α′-Ag₃In, lead substituting for indium, 1 of 8 replaced by PBEsol → ΔE_sub 0.72 eV
Ti₃Mo₃Al₂C₄ in P3m1, neutral vacancy on the titanium sublattice (site 2 of 3), 48-atom supercell, referenced to the pure elements by RPBE (remark: doubtful: it includes the strain energy of another functional's geometry) → energy of formation 3.56 eV
MgV₂O₆(110) slab in C2/m, thickness t = 9.6 Å by PBE+U → electron affinity (EA) 4.44 eV
Mo2S2SeTe in P3m1, neutral Se vacancy, 24-atom cell by r²SCAN (remark: doubtful) → total spin moment m_s of the cell 0.125 μ_B, maximum local spin moment 0.049 μ_B
HfZrSnSe6, neutral Hf-on-Zr antisite in a sheet, 36-atom cell by PBEsol → electron affinity (EA) 5.66 eV
InGaS3 in R32, (10-10) surface, 5.5 Å film by PBE → computed minimum vertical band gap 1.988 eV; vs observed: bulk InGaS3 (P61): band gap = 2.73 eV (imaging spectroscopic ellipsometry)
Pb2SnSe3 in P-3m1, (11-20) surface, 4.3 Å film by revTPSS → electron affinity (EA) 3.22 eV
Bi6TeSe5 in P3m1, neutral Se vacancy (site 2 of 5), 36-atom cell by PBE+D3(BJ) → average outward displacement of the defect's nearest neighbors -0.249 Å, greatest distance moved by any host atom 0.250 Å
AlSb(110) slab, thickness t = 10.9 Å by PET-OMat-S (machine-learned potential) → surface energy per unit area 0.55 J/m²
4H-CdI₂, 2D sheet, thickness of 2 layers by r2SCAN+D4 → electron band mass 0.46 mₑ
Lu₂VAsO₈ in I-4m2 by PET-OMat-S (machine-learned potential) → atomic volume 12.9 A^3/atom
CoSi2, (111) film, about 12 Å thick, with Cu for the outermost Si by PBEsol → mean distance to the closest neighbouring atom 2.268 Å, vertical distance between the top and bottom atoms 10.63 Å, distance from a substituted site to the nearest host atom in the film 2.316 Å
Mo₅As₄(110) slab in I4/m, thickness t = 13.5 Å by PET-OMAD-S (machine-learned potential) → surface energy per unit area 1.05 J/m²
LiMg₂Ag₃ in P-3m1 by PBEsol (remark: doubtful: it includes the strain energy of another functional's geometry) → enthalpy of formation -0.23 eV atom⁻¹
LaYO₃ in P-3m1 by HSE06@PBE → computed maximum bandgap in the neighbourhood of the Fermi energy 5.718 eV, computed E_gap (HOMO-LUMO) 5.718 eV
Zn3SSe2 in P3m1, As substituting for S, 1 in 4 by r²SCAN (remark: doubtful) → total spin moment m_s of the cell 0.444 μ_B, maximum local spin moment 0.092 μ_B
NbCo₂Al(110) slab in P4/mmm, thickness t = 5.9 Å by PBE → electronic density of states near the Fermi level (within about 0.2 eV) 0.853 states/eV per atom
Heusler Ru₂FeSn(110) slab, thickness t = 6.5 Å by PBEsol → surface energy per unit area 2.05 J/m²
SnSSe(110) slab in I4₁md, thickness t = 5.3 Å by HSE06 → electron affinity (EA) 4.42 eV
Ti₂ZrS₃Se₃ in P3m1, arsenic substituting for selenium (site 1 of 3), with 16.7% arsenic by rev-vdW-DF2 → electronic density of states near the Fermi level (within about 0.4 eV) 0.359 states/eV per atom
fcc Ti by PBE → atomic volume 17.4 A^3/atom; vs observed: Ti (P63/mmc): volume = 17.64 Å³/atom (diffraction)
SnSi4C2Ge3 in Cm by r2SCAN+SOC → electronic density of states near the Fermi level (within about 0.4 eV) 0.046 states/eV per atom
VNbS4 in Cmmm, (010) surface, 16.6 Å film by vdW-DF-cx → computed band gap E_g 0.00 eV
Al(001) slab, thickness t = 14.1 Å by PBEsol → work function 4.27 eV; vs observed: work function = 4.41 eV (fcc, (001) face)
cristobalite-type GeO₂ in P4₁2₁2, bismuth substituting for germanium, 1 of 8 replaced by RPBE (remark: doubtful: it includes the strain energy of another functional's geometry) → ΔE_sub 2.87 eV
ordered Ga₀.₅Al₀.₅P(100) slab in P-4m2, thickness t = 9.6 Å by LDA → mean distance to the closest neighbouring atom 2.323 Å, film thickness (nucleus to nucleus) 8.050 Å, minimum distance between any two atoms 2.299 Å
LaYB₄C₄ in P4/m by PBEsol → enthalpy of formation -0.47 eV atom⁻¹
Ga₂NP in P3m1 by AM05 → electronic density of states near the Fermi level (within about 0.4 eV) 0.067 states/eV per atom
HfCo₂ in Fd-3m, zinc substituting for cobalt, 1 of 16 replaced by PBEsol (remark: doubtful) → total spin moment m_s of the cell 5.3 μ_B
Na₂Cu₂TeO₆ in C2/m, neutral sodium-on-copper antisite defect, 33-atom supercell, referenced to the pure elements by PBEsol → energy of formation -1.59 eV
ordered Hf₀.₅Zr₀.₅In(010) slab in P2₁/m, thickness t = 6.1 Å by LDA → electronic density of states near the Fermi level (within about 0.2 eV) 0.984 states/eV per atom
rock-salt NaF in Fm-3m by PBEsol → atomic volume 12.5 A^3/atom; vs observed: volume = 12.44 Å³/atom (303 K, diffraction)